compound  symmetry  case  functional  remark  result  lab value
ZrCaO3  #156  -  DFT (PBE)  -  static εr 21.5  ZrCaO3 (Pnma): static permittivity = 28 (ceramic, 293 K, at 5 GHz)
Al5InN5Sb  #156  (0001) biaxial strain, ε = -2%  r2SCAN meta-GGA  -  average DOS within approximately ±0.4 eV of the Fermi level 0.110 states/eV per atom; average in-plane stress (tensile positive) -7.219 GPa  -
HgTe  #216  -  LAK  without LO-TO splitting  highest-frequency Γ mode without LO–TO splitting 85 cm⁻¹  HgTe (zinc blende, F-43m): highest zone-centre phonon = 116 cm⁻¹ (film, 1.5 K, resonant Raman scattering)
ordered W0.5Mo0.5Si2  #65  (100) biaxial strain, ε = +1.5%  DFT-LDA  -  largest W–ligand distance in the first coordination shell 2.648 Å; out-of-plane strain normal to (100) -0.510 %  -
Hf3SrBa2O9  #123  -  DFT-LDA  -  calculated minimum direct energy gap 3.718 eV  -
wurtzite AlSb  -  -  DFT (PBE)  doubtful  static εr 13.1  AlSb (F-43m): static permittivity = 12.04
ordered CdSe0.5Te0.5  #166  -  PET-OMAD-S (machine-learned potential)  -  average volume per atom 24.6 Å³/atom  -
calcite-type FeBO3  -  -  DFT (PBE)  -  largest single-site spin moment (m_max) 3.885 μ_B  ordered moment = 4.7 μB (for Fe, 77 K)
θ-Ga2Cu  -  -  r2SCAN meta-GGA  -  average DOS within approximately ±0.2 eV of the Fermi level 0.250 states/eV per atom; average Fermi velocity 11.64 10⁵ m/s  -
NbYO4  #65  6 GPa  DFT (PBE)  -  average volume per atom 13.0 Å³/atom  NbYO4 (C2/c) at ambient pressure: volume = 12.22 Å³/atom (diffraction)
NiPtSi  #216  2.5 GPa  DFT (PBEsol)  -  cell length a 5.523 Å; mass per unit volume 11.12 g cm⁻³; mean nearest-neighbour distance 2.391 Å; distance from silicon to the closest atom in its first coordination shell 2.391 Å; largest Si–ligand distance in the first coordination shell 2.391 Å; change in cell volume -1.236 %  -
ordered Sc0.5In0.25Al0.25N  #47  15 GPa  DFT-LDA  -  average volume per atom 10.0 Å³/atom  -